Calculated properties

PBE run on HoRh (Pm-3m) finished: E_form = -0.9 eV/atom [measured: formation enthalpy = -174 kJ/mol (298 K, high temperature calorimetry)]
PBE0 run on orthorhombic antimony triselenide (Pnma) finished: E_form = -0.3 eV/atom [measured: formation enthalpy = -128 kJ/mol (at 298.15 K, by direct synthesis calorimetry)]
r²SCAN+D3 run on full-Heusler SnMnNi2 finished: E_form = -0.3 eV/atom [measured: formation enthalpy = -119 kJ/mol (give or take 0.03, by high-temperature direct reaction calorimetry)]
PBE+D3 run on C15 Co2Hf finished: E_form = -0.4 eV/atom [measured: formation enthalpy = -118.2 kJ/mol (298 K, direct synthesis calorimetry)]
r²SCAN+rVV10, corrected for spin-orbit coupling run on Y5Sn3 (P63/mcm) finished: E_form = -0.9 eV/atom [measured: formation enthalpy = -582.4 kJ/mol (calorimetry)]
B3LYP run on orthorhombic HgBaSe2 (Pmc21) finished: E_form = -1.3 eV/atom
vdW-DF-cx run on hexagonal Al3Ni2Ce (P6/mmm) finished: E_form = -0.6 eV/atom
PBE+D3 run on triclinic potassium dimolybdate (P-1) finished: E_form = -2.1 eV/atom
optB88-vdW run on scheelite-type calcium molybdate finished: E_form = -2.8 eV/atom [measured: formation enthalpy = -1541.4 kJ/mol (single crystal, 298 K)]
PBE0 run on HgIn2Se4 (I-4) finished: E_form = -0.6 eV/atom
r²SCAN0 run on A15 AuZr3 finished: E_form = -0.4 eV/atom
r2SCAN run on hexagonal Hg3AsS4Br (P63mc) finished: E_form = -0.3 eV/atom
BLYP run on PbCl2-type thorium(IV) sulfide finished: E_form = -2.1 eV/atom [measured: formation enthalpy = -626.3 kJ/mol (298 K)]
PBEsol run on orthorhombic cobalt gallate (Imma) finished: E_form = -1.6 eV/atom
vdW-DF-cx run on orthorhombic Fe4O5 (Cmcm) finished: E_form = -1.2 eV/atom
PBEsol run on zircon-type LuPO4 (I41/amd) finished: E_form = -3.1 eV/atom [measured: formation enthalpy = -1956 kJ/mol (powder, 298.15 K, oxide-melt solution calorimetry)]